{"formula": "ScGa3Al2N6", "sg": "R3", "xc": "HSE06", "calculated widest band gap in the vicinity of the Fermi level [eV]": 3.977, "calculated electronic gap between occupied and empty levels [eV]": 3.977}
{"formula": "Ag1 Se3 Sr1 Y1", "sg": "P21/m", "case": "neutral V(Y) defect, supercell size: 24 atoms", "xc": "r²SCAN", "average displacement of first-nearest-neighbor atoms away from the defect site [angstrom]": 0.122, "largest host-atom relaxation distance [angstrom]": 0.278}
{"formula": "La2 Pd2 Pt1(001) surface", "sg": "Immm", "case": "8.0-Å-thick slab", "xc": "rev-vdW-DF2", "calculated bandgap energy [eV]": 0.00}
{"formula": "In1 La3 Ru1(10-10) surface", "sg": "P63/mmc", "case": "19.5-Å-thick slab", "xc": "HSE06", "density of states within about 0.2 eV of the Fermi energy [states/eV per atom]": 0.495}
{"formula": "Au1 Cu1 La2", "sg": "Pmn21", "xc": "LDA", "density of states within about 0.2 eV of the Fermi energy [states/eV per atom]": 0.684}
{"formula": "ZrIn2", "case": "(001) film, about 14 Å thick, with Sn for the outermost In", "xc": "HSE06", "E_vac − E_F [eV]": 3.78}
{"formula": "Ir1 Na1 O6 Pb2", "sg": "R3", "xc": "LDA", "density of states within about 0.4 eV of the Fermi energy [states/eV per atom]": 0.387}
{"formula": "Ga3 Ni1 Si2 Y3", "sg": "P-62m", "xc": "GGA-PBEsol", "second-order elastic constant C33 [GPa]": 183.8, "second-order elastic constant C44 [GPa]": 91.37, "ν_H": 0.245, "longitudinal sound speed in the polycrystalline material [km/s]": 5.350, "S-wave velocity of the polycrystalline material [km/s]": 3.107, "θ_D^el [K]": 390.4}
{"formula": "Ge7C", "sg": "Imm2", "case": "neutral Ge vacancy (site 7 of 7), 32-atom cell", "xc": "HSE06", "calculated electronic gap between occupied and empty levels [eV]": 0.000}
{"formula": "V3BC", "sg": "Cmcm", "xc": "MACE-MPA-0 (machine-learned potential)", "G_Hill [GPa]": 108.9, "Young's modulus (Voigt–Reuss–Hill average) [GPa]": 285.5, "frequency of the highest optical mode at Γ in the computed cell [cm-1]": 541.6, "mixing enthalpy with respect to Cmcm V3C2 and Cmcm V3B2 [meV/atom]": -125.5, "ν_H": 0.311, "longitudinal sound speed in the polycrystalline material [km/s]": 8.273}
{"formula": "ordered Sc0.5In0.5N", "sg": "P-4m2", "xc": "r2SCAN+rVV10", "calculated widest band gap in the vicinity of the Fermi level [eV]": 1.607, "calculated electronic gap between occupied and empty levels [eV]": 1.607}
{"formula": "In8 Mg1", "sg": "I4/mmm", "xc": "PET-OMAD-S (machine-learned potential)", "remark": "doubtful: it relaxed to a cell whose proportions differ from the given one's by over 8%", "V/N [Å³ per atom]": 24.9}
{"formula": "beta-BiTaO4", "xc": "HSE12", "calculated widest band gap in the vicinity of the Fermi level [eV]": 4.657, "calculated electronic gap between occupied and empty levels [eV]": 4.657, "observed": "band gap = 3.06 eV (powder, UV-vis diffuse reflectance)"}
{"formula": "Ge3 Mo8 Si3 Ti2", "sg": "P1", "case": "neutral Ti(Ge) defect (next to 2 Ge and 8 Mo), pure-element reservoirs, 32-atom supercell", "xc": "TM", "remark": "doubtful: it includes the strain energy of another functional's geometry", "E_f [eV]": 1.16}
{"formula": "Cu1 Ru4 Ta3", "sg": "Pmmm", "case": "neutral V(Ta) defect (14-fold site), supercell size: 32 atoms", "xc": "GGA-PBEsol", "density of states within about 0.4 eV of the Fermi energy [states/eV per atom]": 0.555}
{"formula": "Co1 Cu1 Ni1 Ti1", "sg": "Pmmm", "case": "Au(Ni) defect, substituted fraction x = 1/8", "xc": "HSE06", "density of states within about 0.4 eV of the Fermi energy [states/eV per atom]": 0.331}
{"formula": "Pt3Ag", "sg": "R-3m", "case": "(11-20) surface, 4.1 Å film", "xc": "r2SCAN+SOC", "density of states within about 0.2 eV of the Fermi energy [states/eV per atom]": 1.360}
{"formula": "Al6 Cr1 Ti1", "sg": "P4/mmm", "xc": "HISS", "density of states within about 0.4 eV of the Fermi energy [states/eV per atom]": 0.254, "spin polarization around the Fermi energy [%]": -32.97, "maximum spin magnetic moment on a single atom [Bohr magnetons]": 3.494}
{"formula": "V5CrPd2", "sg": "P-4m2", "xc": "r²SCAN", "remark": "doubtful", "density of states within about 0.4 eV of the Fermi energy [states/eV per atom]": 0.986, "maximum spin magnetic moment on a single atom [Bohr magnetons]": 2.567, "mixing enthalpy with respect to Pm-3n V3Pd and Pm-3n Cr3Pd [meV/atom]": -72.97}
{"formula": "Ge4 Ir2 Ni1", "sg": "C2/m", "xc": "r2SCAN+rVV10", "remark": "doubtful: it includes the strain energy of another functional's geometry", "formation energy from the elements [eV/atom]": -0.24}
{"formula": "Au1 Ca1 Cu1 Ge2(100) surface", "sg": "I-4m2", "case": "8.5-Å-thick slab", "xc": "r²SCAN", "remark": "doubtful", "density of states within about 0.2 eV of the Fermi energy [states/eV per atom]": 0.380}
{"formula": "ordered In0.875Ga0.125Se", "sg": "R3m", "xc": "rev-vdW-DF2", "remark": "doubtful: it includes the strain energy of another functional's geometry", "formation energy from the elements [eV/atom]": -0.48}
{"formula": "Ag3 P1 Se4", "sg": "Pmn21", "case": "Fe(P) defect, substituted fraction x = 1/4", "xc": "PBEsol+U", "remark": "doubtful: the moment doesn't fit the electron count, so bands are partly filled on this k-mesh", "M_tot per cell [Bohr magnetons]": 3.448, "maximum spin magnetic moment on a single atom [Bohr magnetons]": 3.574}
{"formula": "As3 Ga1 In2", "sg": "P21", "case": "neutral Ga(In) defect (site 2 of 2), pure-element reservoirs, 24-atom supercell", "xc": "mBEEF", "remark": "doubtful: it includes the strain energy of another functional's geometry", "E_f [eV]": -0.11}
{"formula": "H1 S2 Ta1", "sg": "R3m", "xc": "r2SCAN+D3(BJ)", "formation energy from the elements [eV/atom]": -1.05}
{"formula": "As2 Ga1 In2 Sb1", "sg": "C2/m", "xc": "GGA-PBEsol", "V/N [Å³ per atom]": 22.8}
{"formula": "Ca5 Mn1 Se6", "sg": "C2/m", "case": "Sb(Se) defect (site 2 of 2), substituted fraction x = 1/18", "xc": "HSE06", "calculated widest band gap in the vicinity of the Fermi level [eV]": 1.249, "M_tot per cell [Bohr magnetons]": 14, "maximum spin magnetic moment on a single atom [Bohr magnetons]": 4.565}
{"formula": "Sc2VC2", "sg": "C2/c", "case": "(010) surface, 4.8 Å film", "xc": "r²SCAN", "calculated bandgap energy [eV]": 0.00}
{"formula": "Ni2 Pt1", "case": "(001) film, film thickness ~11 Å", "xc": "r²SCAN", "E_vac − E_F [eV]": 5.27}
{"formula": "CaSc2In9", "sg": "P4/mmm", "case": "neutral H interstitial, 24-atom cell", "xc": "r²SCAN", "largest host-atom relaxation distance [angstrom]": 0.243}
{"formula": "C5 Hf1 Mo1 Zr3", "sg": "R3m", "case": "O(C) defect (site 3 of 5), substituted fraction x = 1/15", "xc": "GGA-PBEsol", "energy of substitution [eV]": -4.41}
{"formula": "La1 P1 Te1(010) surface", "sg": "Pnma", "case": "8.0-Å-thick slab", "xc": "r2SCAN+D4", "surface energy γ [J m⁻²]": 0.81}